defect chalcopyrite HgGa2S4 (I-4) | LAK | unit-cell edge length a 5.668 angstrom | lattice constant c 10.387 angstrom [experiment: a = 5.507, c = 10.23 Å (defect chalcopyrite, 298 K)]
hexagonal ZrCl3 (P63/mcm) | DFT-PBEsol | unit-cell edge length a 6.722 angstrom [experiment: a = 6.36 Å (β-TiCl3 type, X-ray diffraction)]
epsilon-FeSi (P213) | DFT-PBEsol | cell volume per atom 10.7 Å³/atom
orthorhombic BiCu3S3 (P212121) | LAK | heat of formation -0.33 eV/atom [experiment: formation enthalpy = -209.9 kJ/mol (298 K, EMF)]
claudetite (As2O3), using the r2SCAN-rVV10 relaxed structure | B3LYP (remark: it relaxed far from the starting structure) | calculated Eg^dir 5.67 eV [experiment: band gap = 4.0 eV (monoclinic)]
Pb3O4 (P42/mbc), on the r2SCAN structure | r2SCANh | calculated Eg^dir 2.18 eV
monazite LaPO4 | DFT-PBEsol | cell volume per atom 12.7 Å³/atom [experiment: volume = 12.79 Å³/atom (diffraction)]
rock-salt AgF | PBE+D3 (remark: the same as its TO mode, since it is a metal in this method) | longitudinal-optical (LO) phonon frequency at the Brillouin zone center 181 cm⁻¹ [experiment: zone-centre LO phonon = 9.6 THz (NaCl structure)]
trigonal Ba5Nb4O15 (P-3m1) | revTPSS | heat of formation -2.97 eV/atom
triclinic Ba2B10O17 (P-1) | vdW-DF-cx | heat of formation -2.66 eV/atom
orthorhombic Cs2CdGe3S8 (P212121) | optB86b-vdW | heat of formation -0.75 eV/atom
hcp Cd (P63/mmc) | revTPSS | cell volume per atom 20.8 Å³/atom [experiment: volume = 21.59 Å³/atom (diffraction)]
monoclinic CsCdInTe3 (C2/c) | RPBE | calculated Eg^dir 1.19 eV [experiment: band gap = 1.78 eV (monoclinic)]
cubic CaZrO3 (Pm-3m) | hybrid DFT (HSE06) | cell volume per atom 13.8 Å³/atom [experiment: volume = 12.99 Å³/atom (diffraction)]
skutterudite CoAs3 (Im-3) | vdW-DF3-opt2 | stiffness matrix element C33 252 GPa | stiffness matrix element C44 78.7 GPa | stiffness matrix element C66 78.7 GPa
Zn2P2S6 (C2/m) | optB88-vdW | calculated Eg^dir 2.30 eV
rock-salt KF | B3LYP | calculated Eg 8.23 eV [experiment: band gap = 11.0 eV (NaCl structure, approximate value)]
rock-salt AgBr (Fm-3m) | OFR2 | cell volume per atom 23.1 Å³/atom [experiment: volume = 24.04 Å³/atom (diffraction)]
tetragonal AgGaS2 | r2SCAN0 | calculated Eg 3.31 eV [experiment: band gap = 2.73 eV]
triclinic Cs2In2(Te4O10)(TeO3)2 (P-1) | PBE+D3 | calculated Eg^dir 3.03 eV
alpha-MoO3 (Pnma), using the r2SCAN-rVV10 relaxed structure | G0W0@r2SCAN | calculated Eg^dir 4.60 eV [experiment: MoO3 (orthorhombic alpha-MoO3, Pnma): smallest direct gap = 3.2 eV (nanostructure, diffuse reflectance spectroscopy)]
tetragonal Rb2Cu2TiS4 (P42/mcm) | rev-vdW-DF2 | calculated Eg 1.61 eV [experiment: band gap = 2.19 eV (optical absorption)]
calcite-type FeBO3 (R-3c) | HSE06+D3 (remark: D3 may have made this false) | calculated Eg^dir 3.71 eV
Ba3ZnSb2O9 (P63/mmc) | DFT-PBE | optical dielectric constant 4.37